{"formula": "NbSbO4", "sg": "P2_1/c", "experiment": "NbSbO4 (Pna21): band gap 3.1 eV (powder); NbSbO4 (stibiocolumbite, Pna21): density 5.68 g/cm³", "xc": "HSE06", "calculated least direct gap [eV]": 3.59, "density [g/cm³]": 5.63, "energy above competing phases [meV/atom]": -16}
{"formula": "KCO3", "sg": "P2_12_12", "xc": "r2SCAN", "net moment [μB per atom]": 0.0}
{"formula": "CuCo2FeO5", "sg": "C2/m", "xc": "r²SCAN+U", "density [g/cm³]": 5.73, "energy above competing phases [meV/atom]": 113}
{"formula": "MnO", "sg": "P4_2/mnm", "experiment": "MnO (Fm-3m): ordered moment 4.8 μB (for Mn)", "xc": "HSE06", "largest atomic moment [μB]": 3.99, "magnetisation [T]": 0.00, "lead of parallel spins over the best other order [meV per magnetic atom]": -156}
{"formula": "BeSi2O5", "sg": "Pnma", "xc": "r2SCAN", "energy of formation [eV per atom]": -2.9}
{"formula": "LiSr2BrO6", "sg": "Fm-3m", "xc": "r2SCAN", "shear modulus [GPa]": 66, "Young's modulus [GPa]": 163}
{"formula": "CaAl2TaS6", "sg": "P-1", "xc": "r²SCAN+rVV10", "volume [Å³ per atom]": 23}
{"formula": "KFeO2", "sg": "Pna2_1", "experiment": "KFeO2 (Pbca): ordered moment 3.91 μB (for Fe, neutron powder diffraction)", "xc": "r²SCAN+U", "largest atomic moment [μB]": 3.70, "magnetisation [T]": 0.00, "lead of parallel spins over the best other order [meV per magnetic atom]": -297}